Computed values

We ran r2SCAN+rVV10 on CrSb3SeS7 (R3m) and found that its magnetic moment per atom is 0.17 μ_B/atom.
When the (110) Co3 Ir4 Ru1 surface (No. 123) (3.7 Å film) is calculated with vdW-DF-cx, the magnetic moment per atom is 0.77 μ_B/atom.
When the (110) Co1 Fe1 Pt1 surface (No. 107) (5.7 Å film) is calculated with HSE06 (remark: doubtful: the cells may be in different spin or electronic states, so their differences needn't come from the stated change), the magnetic moment per atom is 1.89 μ_B/atom.
When Ir1 O12 Rh1 Y5 (No. 5) is calculated with vdW-DF-C09, the magnetic moment per atom is 0.04 μ_B/atom.
When the (001) In6 Sc5 Ti1 surface (No. 71) (19.9 Å film) is calculated with HSE06, the magnetic moment per atom is 0.26 μ_B/atom.
When Er1 Se2 Tl1 (No. 166) is calculated with PBEsol, the magnetic moment per atom is 0.70 μ_B/atom.
When U2Ir2Sn (P4/mbm) is calculated with N12, the magnetic moment per atom is 0.42 μ_B/atom.
We ran r2SCAN on the (100) Mn2 Pt5 Zn1 surface (No. 55) (10.9 Å film) and found that its magnetic moment per atom is 1.18 μ_B/atom.
When the (110) surface of Sc3CoZn2 (P4/mmm) (4.5 Å film) is calculated with r2SCAN, the magnetic moment per atom is 0.11 μ_B/atom.
Experiment gives GdF3 (Pnma) a saturation moment per atom of 1.75 μB (powder, 2 K, VSM magnetometry). When orthorhombic gadolinium fluoride is calculated with N12, the magnetic moment per atom is 1.75 μ_B/atom.
When Ba2 N2 Ni1 (No. 139) is calculated with PBEsol+SOC, the magnetic moment per atom is 0.39 μ_B/atom.
We ran PBEsol on Fe4 Ni1 Pd4 (No. 139) and found that its magnetic moment per atom is 1.48 μ_B/atom.
When the (101) Br2 Cl4 K2 Mn1 surface (No. 139) (5.7 Å film) is calculated with r2SCAN, the magnetic moment per atom is 0.33 μ_B/atom.
We ran HSE06 on a (110) slab of Co2 Pt1 (about 7 Å thick ({100} on the underlying cubic axes), with Fe for the outermost Co) (remark: doubtful: the cells may be in different spin or electronic states, so their differences needn't come from the stated change) and found that its magnetic moment per atom is 1.91 μ_B/atom.
When Br4 Cs1 O2 Pu1 Rb1 (No. 8) is calculated with r2SCAN, the magnetic moment per atom is 0.22 μ_B/atom.
We ran N12 on the (110) Co1 Fe4 Si1 surface (No. 123) (7.9 Å film) and found that its magnetic moment per atom is 1.77 μ_B/atom.